DFT (r2SCAN) predicts that ZrPdPtSiGe (space group C222) (1 + 1 superlattice) has a formation energy of -0.72 eV per atom.
DFT (r2SCAN) gives In2Se2TeS (space group C2/m) (2/2 superlattice) a formation energy of -0.46 eV per atom.
Measurements on PdSn4 (Ccce) find a formation enthalpy of -135 kJ/mol, or -0.2798 eV/atom. PET-MAD-S 1.6 (machine-learned potential) predicts that PdSn4 (space group Ccce) has a formation energy of -0.15 eV per atom.
OFR2 predicts that CaAu3Ga (space group I4mm) (remark: doubtful: it includes the strain energy of another functional's geometry) has a formation energy of -0.51 eV per atom.
DFT (PBEsol) gives TiNbBi (space group P4/nmm) a formation energy of -0.06 eV per atom.
optB88-vdW predicts that Nb2NiPtGe2 (space group Pmc2_1) (1/1 superlattice) (remark: doubtful: it includes the strain energy of another functional's geometry) has a formation energy of -0.43 eV per atom.
DFT (PBEsol) predicts that TaVNi6 (space group P2_1/m) (2/2 superlattice) has a formation energy of -0.31 eV per atom.
OFR2 predicts that Ta2Rh2Cu2Ni3Pt3 (space group R3m) (1/1 superlattice) (remark: doubtful: it includes the strain energy of another functional's geometry) has a formation energy of -0.15 eV per atom.